1. AuAgF2 (C2/m): r2SCAN+rVV10 net magnetic moment μ 0.00 μB per atom
2. Fe3WC (P4/mmm): r2SCAN meta-GGA density 10.48 g/cm³, energy relative to the most stable decomposition products 177 meV atom⁻¹, cohesive energy per atom 5.81 eV atom⁻¹, electronic density of states at the Fermi level N(EF) 0.31 per eV per atom
3. GeSi2Te5 (P-1): r2SCAN+rVV10 density 4.71 g/cm³, energy relative to the most stable decomposition products 65 meV atom⁻¹, cohesive energy per atom 3.29 eV atom⁻¹
4. MnLaBaF7 (P21/c): HSE06 hybrid DFT mean atomic volume 14.9 A^3/atom
5. Ti5SiSb2 (Pnma): r2SCAN meta-GGA mean atomic volume 17.7 A^3/atom
6. Mo5O12 (Pbcn): r2SCAN+U maximum local moment m_max 1.62 μ_B, magnetic polarization J 0.00 T, energy by which FM order is favored over the best competing order -27 meV per magnetic atom
7. Ba2Ca3O5 (I4/mmm): r2SCAN meta-GGA mean atomic volume 18.2 A^3/atom
8. zinc aluminate spinel (Fd-3m): HSE06 hybrid DFT mean atomic volume 9.4 A^3/atom [experiment: volume 9.46 Å³/atom (diffraction)]
9. AuSiAs (R3m): r2SCAN+rVV10 mean atomic volume 22.3 A^3/atom
10. W2OsFeNa4O12 (P-1): r2SCAN+U energy lowering from the trial's own spin structure to the most stable one found, whether collinear or non-collinear 6.1 meV per magnetic atom, energy gain of noncollinear order at fixed geometry 0.0 meV per magnetic atom, E(lowest collinear) − E(noncollinear) 0.0 meV per magnetic atom, noncoplanar stabilization energy relative to the most stable coplanar or collinear spin configuration 0.0 meV per magnetic atom, stabilisation of the most favourable collinear or non-collinear magnetic structure with respect to FM 81 meV per magnetic atom, net magnetization after relaxing the spin orientations 0.00 T
11. CuMn3Po4 (I-42m), (1 1 1)-oriented surface, nonmagnetic calculation: r2SCAN meta-GGA E_surf 0.30 J/m²
12. Co4Fe3 (C2/m), (3 1 1)-oriented surface: r2SCAN meta-GGA E_surf 2.61 J/m²
13. MnFeO3H (Pbca): r2SCAN+U+rVV10 mean atomic volume 9.6 A^3/atom
14. Al8Mn4Y (I4/mmm), (1 1 1)-oriented surface: r2SCAN meta-GGA E_surf 1.56 J/m²
15. P2O5 (P21/m): r2SCAN+rVV10 mean atomic volume 11.6 A^3/atom [experiment: P2O5 (Pnma): volume 11.50 Å³/atom (233 K, diffraction)]
16. NbRhO4 (P-421m): G0W0@r2SCAN bandgap calculated with G0W0 2.18 eV